PET-OMat-S (machine-learned potential) run on Zr3Ti3Sn2Si (P-62m) finished: E_form = -0.61 eV per atom
DFT (PBEsol) run on Ga6InN2As5 (Cm) finished: E_form = -0.16 eV per atom
DFT (r2SCAN) run on RbScI4O12 (C2) finished: computed band gap = 3.95 eV
hybrid DFT (HSE06) run on ScTiPbN (P-3m1) finished: computed band gap = 0.00 eV
LAK run on O1-NiO2 (P-3m1), +3% uniaxial strain along [0001] finished: CBM effective mass = 0.91 m₀
DFT (r2SCAN) run on PtGeTe (Pca2_1) finished: elastic-constant Debye temperature TD = 314.4 K
hybrid DFT (HSE06) run on Rh4Au2Ni5 (P-1) (remark: doubtful: the cell isn't fully relaxed) finished: computed band gap = 0.00 eV
DFT (PBEsol) run on TaPt2Al5 (I4/mmm) finished: minimum optical phonon frequency ω_min at the Γ point (imaginary modes negative) = 87.28 cm-1
DFT (LDA) run on ZnS (P3m1) finished: CBM effective mass = 0.16 m₀; vs lab value: ZnS (phase not stated): electron mass = 0.28 m_e (300 K)
DFT (PBEsol) run on C49 HfGe2, +2% uniaxial strain along [001], other dimensions held finished: DOS near EF (about ±0.2 eV) = 0.284 states/eV per atom, energy difference ΔE with respect to the unstrained lattice = 4.585 meV atom⁻¹, applied uniaxial stress (σ > 0 for tension) = 4.250 GPa
SOGGA run on C5FeO5 (C2/c) finished: CBM effective mass = 4.91 m₀
HSE12s+SOC run on Y2Pt2In (P4/mbm), +3% biaxial strain in the (001) plane, other dimensions held (remark: doubtful) finished: DOS near EF (about ±0.2 eV) = 0.439 states/eV per atom
MACE-MPA-0 (machine-learned potential) run on Hf4RuN4 (I4/m) finished: minimum optical phonon frequency ω_min at the Γ point (imaginary modes negative) = -72.98 cm-1
DFT (PBEsol) run on LaY3Si4 (Amm2), Amm2 order with 50% unlike pairs finished: DOS near EF (about ±0.4 eV) = 0.642 states/eV per atom, energy difference ΔE with respect to the Amm2 arrangement having 39% dissimilar-atom pairs = -17.77 meV atom⁻¹
DFT (PBEsol) run on C15b MgYNi4, +1% uniaxial strain along [110] finished: volume = 13.8 Å³/atom
DFT (PBEsol) run on Rb3BiAs6Se12 (P-3), on the lattice of K3BiAs6Se12 finished: CBM effective mass = 0.30 m₀
hybrid DFT (HSE06) run on t-HfO2, +0.8% uniaxial strain along [110] finished: volume = 10.9 Å³/atom; vs lab value: unstrained HfO2 (P21/c): volume = 11.53 Å³/atom (diffraction)
hybrid DFT (HSE06) run on Ba2Sc2O5 (Pbam), at 4 GPa finished: distance from Ba to its farthest first-shell neighbor = 2.927 Å, volume change = -3.417 %
r2SCAN+rVV10 run on SrMnCl4 (P2/m), on the lattice of CaMnCl4 finished: magnetization M = 0.83 μ_B/atom
DFT (r2SCAN) run on Y6WO12 (R-3) finished: mh* (harmonic average over directions) = 2.189 m₀
hybrid DFT (HSE06) run on MgLa2TiO6 (R-3), on the lattice of MgLa2SnO6 finished: computed smallest valence-to-conduction band gap at the same k-point = 4.856 eV
MS-PBEl run on MgIrSn2 (Cmcm), -3% uniaxial strain along [001] finished: DOS near EF (about ±0.2 eV) = 0.289 states/eV per atom
HSEsol run on pyrochlore La2Sn2O7, -1.5% uniaxial strain along [110] finished: computed band gap = 4.40 eV; vs lab value: unstrained La2Sn2O7 (cubic, Fd-3m): optical gap = 3.93 eV (hydrothermal powder, 13 nm crystallites, from absorption edge, UV-vis diffuse reflectance)
DFT (r2SCAN) run on RbCr5S8 (C2/m), +0.5% biaxial strain in the (001) plane finished: distance from S to its farthest first-shell neighbor = 2.542 Å, relative change in the (001) interplanar spacing = -0.337 %